Task: estimate the r2SCAN+U result for AuF$_6$Fe [#87].
Answer: maximum local magnetic moment 3.90 μ_B, spontaneous magnetization 0.00 T and min(E$_{non}$-FM) − E$_{FM}$ -4.8 meV per magnetic atom

Q: What does r²SCAN give for CrF$_6$V [#148]?
A: The maximum local magnetic moment is 2.43 μ_B, the spontaneous magnetization is 0.61 T and the min(E$_{non}$-FM) − E$_{FM}$ is 2.7 meV per magnetic atom.

Q: What does r2SCAN+rVV10 give for AlMn$_2$Ni$_2$ [#139]?
A: The maximum local magnetic moment is 3.55 μ_B, the spontaneous magnetization is 0.00 T, the unsigned degree of spin polarisation at E$_F$ is 0.0 % and the min(E$_{non}$-FM) − E$_{FM}$ is -131 meV per magnetic atom.

Q: What does r²SCAN give for GdNaS$_4$Si [#14] (remark: the magnetic order is undecided)?
A: The maximum local magnetic moment is 6.97 μ_B, the spontaneous magnetization is 0.00 T and the min(E$_{non}$-FM) − E$_{FM}$ is 0.0 meV per magnetic atom.

Task: estimate the r2SCAN+U result for MnAsO4 [C2/c].
Answer: maximum local magnetic moment 3.36 μ_B, spontaneous magnetization 0.00 T and min(E$_{non}$-FM) − E$_{FM}$ -2 meV per magnetic atom

Q: What does r²SCAN give for MoSb$_2$Ti$_5$ [#132]?
A: The maximum local magnetic moment is 0.56 μ_B, the spontaneous magnetization is 0.00 T, the unsigned degree of spin polarisation at E$_F$ is 0.0 % and the min(E$_{non}$-FM) − E$_{FM}$ is -1 meV per magnetic atom.

Task: estimate the r2SCAN+U result for F$_2$Ni$_9$O$_8$ [#166] (remark: the magnetic order is undecided).
Answer: maximum local magnetic moment 1.69 μ_B and spontaneous magnetization 0.13 T

Task: estimate the r2SCAN+U result for FMnO$_3$Ta [#7].
Answer: maximum local magnetic moment 4.12 μ_B and min(E$_{non}$-FM) − E$_{FM}$ -12 meV per magnetic atom

Q: What does r2SCAN+U give for FeTaV2O8 [Cm]?
A: The maximum local magnetic moment is 3.90 μ_B, the spontaneous magnetization is 0.00 T and the min(E$_{non}$-FM) − E$_{FM}$ is -28 meV per magnetic atom.

Task: estimate the r2SCAN+rVV10 result for MnPRu [#129].
Answer: maximum local magnetic moment 3.76 μ_B, spontaneous magnetization 0.00 T, unsigned degree of spin polarisation at E$_F$ 0.0 % and min(E$_{non}$-FM) − E$_{FM}$ -131 meV per magnetic atom

Q: What does r2SCAN+rVV10 give for CuHgO$_2$ [#14]?
A: The maximum local magnetic moment is 0.61 μ_B, the spontaneous magnetization is 0.00 T and the min(E$_{non}$-FM) − E$_{FM}$ is -21 meV per magnetic atom.

Q: What does r2SCAN+U give for Cs2CdCoO4 [P21/m]?
A: The maximum local magnetic moment is 2.93 μ_B, the spontaneous magnetization is 0.00 T and the min(E$_{non}$-FM) − E$_{FM}$ is -34 meV per magnetic atom.

Q: What does r²SCAN give for Mn$_5$O$_6$ [#12]?
A: The maximum local magnetic moment is 3.94 μ_B, the spontaneous magnetization is 0.51 T, the unsigned degree of spin polarisation at E$_F$ is 11 % and the min(E$_{non}$-FM) − E$_{FM}$ is -65 meV per magnetic atom.

Q: What does r²SCAN give for BaMnCuAs2 [P42/mmc]?
A: The maximum local magnetic moment is 3.83 μ_B, the spontaneous magnetization is 0.42 T, the unsigned degree of spin polarisation at E$_F$ is 100 % and the min(E$_{non}$-FM) − E$_{FM}$ is 63 meV per magnetic atom.

Task: estimate the r²SCAN result for MnPd$_2$Ti [#139].
Answer: maximum local magnetic moment 4.03 μ_B, spontaneous magnetization 0.00 T, unsigned degree of spin polarisation at E$_F$ 0.0 % and min(E$_{non}$-FM) − E$_{FM}$ -28 meV per magnetic atom

Q: What does r²SCAN give for Li3Ag2F6 [P1]?
A: The maximum local magnetic moment is 0.41 μ_B, the spontaneous magnetization is 0.00 T and the min(E$_{non}$-FM) − E$_{FM}$ is -3 meV per magnetic atom.

Q: What does r²SCAN give for Cu3PdO4 [P2/c]?
A: The maximum local magnetic moment is 0.59 μ_B, the spontaneous magnetization is 0.00 T and the min(E$_{non}$-FM) − E$_{FM}$ is -32 meV per magnetic atom.

Q: What does r²SCAN give for F$_6$KPt [#148] (remark: the magnetic order is undecided)?
A: The maximum local magnetic moment is 0.36 μ_B, the spontaneous magnetization is 0.10 T, the unsigned degree of spin polarisation at E$_F$ is 100 % and the min(E$_{non}$-FM) − E$_{FM}$ is 3 meV per magnetic atom.

Task: estimate the GGA-PBE result for Co$_5$Fe$_2$Ga [#139].
Answer: maximum local magnetic moment 2.78 μ_B, spontaneous magnetization 1.67 T, unsigned degree of spin polarisation at E$_F$ 59 % and min(E$_{non}$-FM) − E$_{FM}$ 161 meV per magnetic atom

Q: What does r²SCAN give for B$_3$C$_5$Ce$_2$ [#38]?
A: The maximum local magnetic moment is 0.83 μ_B, the spontaneous magnetization is 0.00 T, the unsigned degree of spin polarisation at E$_F$ is 0.0 % and the min(E$_{non}$-FM) − E$_{FM}$ is -11 meV per magnetic atom.

Task: estimate the r2SCAN+U result for AsCo$_3$O$_8$ [#12].
Answer: maximum local magnetic moment 1.03 μ_B, spontaneous magnetization 0.00 T and min(E$_{non}$-FM) − E$_{FM}$ -5 meV per magnetic atom

Q: What does r2SCAN+rVV10 give for Br$_4$K$_2$Ni [#139]?
A: The maximum local magnetic moment is 1.45 μ_B, the spontaneous magnetization is 0.00 T and the min(E$_{non}$-FM) − E$_{FM}$ is -200.7 meV per magnetic atom.

Task: estimate the r2SCAN+U+rVV10 result for Cl$_6$Te$_2$W [#2] (remark: the magnetic order is undecided).
Answer: maximum local magnetic moment 0.61 μ_B, spontaneous magnetization 0.00 T and min(E$_{non}$-FM) − E$_{FM}$ 0.0 meV per magnetic atom

Task: estimate the r2SCAN+U+rVV10 result for Cl$_6$LiMnRu [#149].
Answer: maximum local magnetic moment 4.47 μ_B, spontaneous magnetization 0.00 T and min(E$_{non}$-FM) − E$_{FM}$ -11.7 meV per magnetic atom

Q: What does r²SCAN give for KMo$_2$O$_6$ [#83] (remark: the magnetic order is undecided)?
A: The maximum local magnetic moment is 0.15 μ_B, the spontaneous magnetization is 0.03 T and the unsigned degree of spin polarisation at E$_F$ is 23 %.

Task: estimate the r²SCAN result for Cu$_3$O$_8$Rh$_4$ [#12].
Answer: maximum local magnetic moment 0.15 μ_B, spontaneous magnetization 0.06 T, unsigned degree of spin polarisation at E$_F$ 77 % and min(E$_{non}$-FM) − E$_{FM}$ 6 meV per magnetic atom

Task: estimate the r2SCAN+rVV10 result for KMnF4 [P2/c] (remark: the magnetic order is undecided).
Answer: maximum local magnetic moment 3.18 μ_B, spontaneous magnetization 0.00 T and min(E$_{non}$-FM) − E$_{FM}$ 0.0 meV per magnetic atom
Measurements on KMnF4 (P21/c) find an ordered moment of 2.83 μB (for Mn, 1.5 K, neutron powder diffraction).

Task: estimate the r2SCAN+U result for Co$_2$LiMnO$_4$ [#2].
Answer: maximum local magnetic moment 3.44 μ_B, spontaneous magnetization 1.56 T and min(E$_{non}$-FM) − E$_{FM}$ 7.3 meV per magnetic atom

Task: estimate the r²SCAN result for NiO$_3$Pt [#148].
Answer: maximum local magnetic moment 1.59 μ_B, spontaneous magnetization 0.00 T and min(E$_{non}$-FM) − E$_{FM}$ -6 meV per magnetic atom

Task: estimate the r²SCAN result for As$_2$CuFeSr [#119].
Answer: maximum local magnetic moment 3.04 μ_B, spontaneous magnetization 0.00 T, unsigned degree of spin polarisation at E$_F$ 0.0 % and min(E$_{non}$-FM) − E$_{FM}$ -349 meV per magnetic atom

Task: estimate the r2SCAN+rVV10 result for Na2MnCl4 [Pbam].
Answer: maximum local magnetic moment 4.42 μ_B, spontaneous magnetization 0.00 T and min(E$_{non}$-FM) − E$_{FM}$ -2 meV per magnetic atom

Task: estimate the r2SCAN+rVV10 result for EuO$_2$Rb [#166] (remark: the magnetic order is undecided).
Answer: maximum local magnetic moment 6.00 μ_B, spontaneous magnetization 0.99 T and min(E$_{non}$-FM) − E$_{FM}$ 0.0 meV per magnetic atom